Within hybrid DFT (HSE06), ScHfRuCo (110) (space group F-43m) (thickness t = 6.7 Å) is found to have a calculated bandgap of 0.0 eV.

BaZnSe<sub>2</sub> (space group P4<sub>2</sub>/m) was studied in DFT (r2SCAN), where its calculated minimum direct band gap equals 2.497 eV.

Y-site Sr in YRhH<sub>6</sub> (space group R-3m) (substitution level 1/8) was studied in TASK, where its calculated largest E<sub>g</sub> near the Fermi energy equals 1.872 eV and its calculated energy gap between occupied and unoccupied states equals 0.000 eV.

Within DFT (r2SCAN), Hf-site Ti in L21 HfNi<sub>2</sub>Al (substitution level 1/8) is found to have a density of states within about 0.4 eV of the Fermi energy of 0.648 states/eV per atom.

The (10-11) surface of AlB2-type YB2 (space group P6/mmm) (20.5 Å film) was studied in DFT-LDA, where its density of states within about 0.2 eV of the Fermi energy equals 0.334 states/eV per atom.

O-site P in a sheet of HPbOI (16.7% P-doped) was studied in hybrid DFT (HSE06), where its E<sub>vac</sub> − E<sub>CBM</sub> equals 5.0 eV.

MnAu<sub>2</sub>Ag<sub>6</sub> (001) (space group C2/m) (thickness t = 12.1 Å) was studied in SevenNet-l3i5 (machine-learned potential), where its γ<sub>surf</sub> equals 0.8 J m-2.

A neutral Li interstitial in PbFCl-type EuOCl (space group P4/nmm) (24-atom cell) was studied in DFT (PBEsol), where its largest atomic shift in the host crystal equals 0.062 Å.

The (001) surface of NbNi2 (space group Cmcm) (11.0 Å film) was studied in DFT-LDA (remark: doubtful: it includes the strain energy of another functional's geometry), where its γ<sub>surf</sub> equals 2.5 J m-2.

A neutral vacancy on the O sublattice in CsGeO<sub>6</sub>I (space group P312) (supercell size: 27 atoms) was studied in r²SCAN+rVV10, where its calculated largest E<sub>g</sub> near the Fermi energy equals 2.819 eV and its calculated energy gap between occupied and unoccupied states equals 2.819 eV.

Within EAM (force field), Pd4AgAu2 (space group C2/c) is found to have an average volume per atom of 16 Å³ per atom.

Within WC, Se substituting for O (site 1 of 3) in Sr2MgMoO6 (space group P-1) (1 in 18) is found to have a calculated largest E<sub>g</sub> near the Fermi energy of 1.461 eV and a calculated energy gap between occupied and unoccupied states of 1.461 eV. Experiment gives undoped Sr2MgMoO6 (P-1) an optical gap of 2.7 eV (at room temperature, from the onset of optical absorption).

LiMnIrO<sub>6</sub> (11-20) (space group P312) (thickness t = 5.0 Å) was studied in r²SCAN+rVV10, where its E<sub>vac</sub> − E<sub>CBM</sub> equals 6.2 eV.

Mg<sub>4</sub>Rh<sub>2</sub>Ag<sub>3</sub> (space group P-3m1) was studied in DFT (PBEsol), where its density of states within about 0.2 eV of the Fermi energy equals 0.315 states/eV per atom, its VRH shear modulus G equals 39.62 GPa, its aggregate Young's modulus Y (VRH) equals 105.0 GPa, its elastic stiffness coefficient c<sub>11</sub> equals 176.1 GPa, its elastic stiffness coefficient c<sub>12</sub> equals 72.56 GPa and its elastic stiffness coefficient c<sub>13</sub> equals 55.90 GPa.

Within PBEsol+U, NaCl-type HfC is found to have a density of states within about 0.4 eV of the Fermi energy of 0.142 states/eV per atom.

fluorite-type PtSn<sub>2</sub> (311) (space group Fm-3m) (thickness t = 3.9 Å) was studied in r²SCAN+rVV10, where its E<sub>vac</sub> − E<sub>F</sub> equals 4.3 eV.

Within DFT (PBEsol), Ca<sub>3</sub>Zn (100) (space group Pnma) (thickness t = 3.9 Å) is found to have an E<sub>vac</sub> − E<sub>F</sub> of 2.5 eV.

TiPtAu<sub>7</sub> (space group Imm2) was studied in DFT (PBEsol), where its average volume per atom equals 17 Å³ per atom.

Within DFT (PBEsol), Ti<sub>4</sub>Ga<sub>2</sub>Sn<sub>3</sub>Ge<sub>3</sub> (space group Cm) is found to have a formation energy of -0.4 eV/atom.

NaGaO<sub>2</sub> (110) (space group I-42d) (thickness t = 3.7 Å) was studied in SevenNet-0 (machine-learned potential), where its γ<sub>surf</sub> equals 0.7 J m-2.

Within DFT (r2SCAN), Cd<sub>3</sub>HgS<sub>3</sub>Se (space group Cm) is found to have a m<sub>e</sub>* of 0.10 m0.

Within HSE12, TiTa<sub>2</sub>NbMo<sub>4</sub> (11-20) (space group R-3m) (thickness t = 9.0 Å) (remark: doubtful: it includes the strain energy of another functional's geometry) is found to have a γ<sub>surf</sub> of 2.8 J m-2.

Within WC, Pd-site Ag in PdAu<sub>2</sub>Sn<sub>3</sub> (space group R-3c) (substitution level 1/4) is found to have a density of states within about 0.4 eV of the Fermi energy of 0.360 states/eV per atom.

LaBiIn<sub>2</sub>O<sub>6</sub> (space group Pmn2<sub>1</sub>) was studied in hybrid DFT (HSE06), where its formation energy equals -2.0 eV/atom.